## VMnAl₂B₂ (No. 38)
PBEsol results
longest B–X distance (X = first-shell neighbor): 1.725 Å

## ordered CdSn₀.₅Ge₀.₅O₃ (No. 146)
LDA results
E_f: -1.7 eV per atom

## GaAlO₃ (No. 9)
WC results
calculated bandgap: 3.0 eV
experimental value: GaAlO3 (alloy, R-3c): band gap = 6.45 eV (film, XPS energy-loss onset)

## Ba₂ZrPbO₆ (No. 123)
PBEsol results
remark: without LO-TO splitting
highest-frequency Γ mode without LO–TO splitting: 693 cm^-1

## InGa3Al2N6 (Pm)
r²SCAN results
cell parameter a: 5.566 Å
unit-cell parameter b: 3.207 Å
length of lattice vector c: 7.885 Å
ρ_calc: 5.451 g/cm^3
mean nearest-neighbor separation: 1.923 Å
interaxial angle β in the conventional cell: 90.15 °

## cubic CsI
B3LYP results
calculated bandgap: 5.1 eV
experimental value: band gap = 6.2 eV

## ordered Ta₀.₇₅Nb₀.₂₅Al₂ (No. 156)
PET-OMat-S (machine-learned potential) results
atomic volume: 16 Å^3/atom

## Ga₂AlAs₃ (No. 44)
PBE results
atomic volume: 24 Å^3/atom

## AgAu₃ (No. 221), on the lattice of CuAu3
PET-OMat-S (machine-learned potential) results
lowest optical phonon frequency at Γ (imaginary shown as negative): 99.11 cm^-1

## LiBi₂NbO₆ (No. 6), +1% biaxial strain in the (010) plane
PBEsol results
directional harmonic mean hole mass ⟨1/m_h*⟩⁻¹: 2.597 m_e
elastic strain energy: 0.126 meV/atom
avg. in-plane stress (+ = tension): 0.405 GPa

## ordered Si₀.₅Sn₀.₅ (No. 51)
MACE-MPA-0 (machine-learned potential) results
remark: without LO-TO splitting
highest-frequency Γ mode without LO–TO splitting: 384 cm^-1

## Co₄Ni₃Cu (No. 47), -1.5% uniaxial strain along [010]
LDA results
longest Co–X distance (X = first-shell neighbor): 2.454 Å
avg. transverse strain ε_T: 0.541 %

## Sc₃RuC₄ (No. 71), -1% biaxial strain in the (001) plane
PET-MAD-S 1.6 (machine-learned potential) results
elastic strain energy: 2.507 meV/atom
avg. in-plane stress (+ = tension): -3.561 GPa

## MgSiN₂ (No. 160)
PBE results
lowest optical phonon frequency at Γ (imaginary shown as negative): 203.7 cm^-1
mean electronic dielectric constant ε_∞: 4.814

## ordered Hf₀.₂₅Zr₀.₅Ti₀.₂₅O₂ (No. 8), +1.5% biaxial strain in the (010) plane
PBEsol results
atomic volume: 14 Å^3/atom

## GeSb₂S₂Te₂ (No. 44)
PBE results
calculated bandgap: 0.0 eV